Task: estimate the DFT-r2SCAN result for Al2LaPt2 (P4/nmm) (no spin).
Answer: density 9.90 g cm⁻³ and Fermi-level density of states 0.726 per eV per atom

Task: estimate the r²SCAN+U result for CuEuGdO4 (I4mm).
Answer: volume per atom 12.8 Å³ per atom

Task: estimate the DFT-r2SCAN result for TiZn4Zr3 (P4/mmm) (remark: the magnetic order is undecided).
Answer: largest site-resolved magnetic moment 0.36 Bohr magnetons, saturation magnetization 0.00 T, abs((N_↑ − N_↓)/(N_↑ + N_↓)) at EF 0.00 % and energy by which FM order is favored over the best competing order -1 meV per magnetic atom

Q: What does DFT-r2SCAN give for BeCd2Te3 (Cmc2_1)?
A: The volume per atom is 30.4 Å³ per atom.

Q: What does HSE06 with spin-orbit coupling give for AsGa3Se2Te (Cm)?
A: The HSE06+SOC band gap is 1.42 eV, the HSE06 spin-splitting energy ΔE at the VBM is 1 meV, the linear-in-k spin-splitting parameter of the valence band edge from HSE06 is 0.31 eV Å, the Rashba character of the spin texture around the valence band maximum in HSE06 is 71 %, the HSE06 VB-edge uniaxial spin fraction is 91 % and the HSE06-calculated overall uniaxial share of spin polarisation at the valence band edge is 89 %.

Task: estimate the Boltzmann equation in the hybrid HSE06 result for SiTeY2 (R-3m) (temperature: 300).
Answer: phonon ⟨Γ/ω⟩ at 300 K (HSE06, BTE) 0.52 % and κC/(κP + κC) at 300 K (phonon BTE, HSE06) 0.48 %

Q: What does r²SCAN+D4 give for the (100) surface plane of IO3 (P-1)?
A: The E_surf is 0.18 J/m2.

Task: estimate the DFT-HSE06 result for Ga3In2O12Y3 garnet.
Answer: volume per atom 12.4 Å³ per atom

Task: estimate the r²SCANh result for TlSmTe2 (R-3m) (remark: 4f moments left out).
Answer: magnetization M 0.00 μ_B/atom

Experiment gives RbInW2O8 (P-3m1) a volume of 18.70 Å³/atom (diffraction).
Task: estimate the DFT-HSE06 result for RbInW2O8 (P-3m1).
Answer: volume per atom 19.5 Å³ per atom

Task: estimate the DFT-r2SCAN result for Ga3Sc3Zn (C2/m).
Answer: bulk modulus B0 87 GPa

Task: estimate the r²SCAN+rVV10 result for the (211) surface plane of Ag3Bi4O12 (Im-3).
Answer: E_surf 1.01 J/m2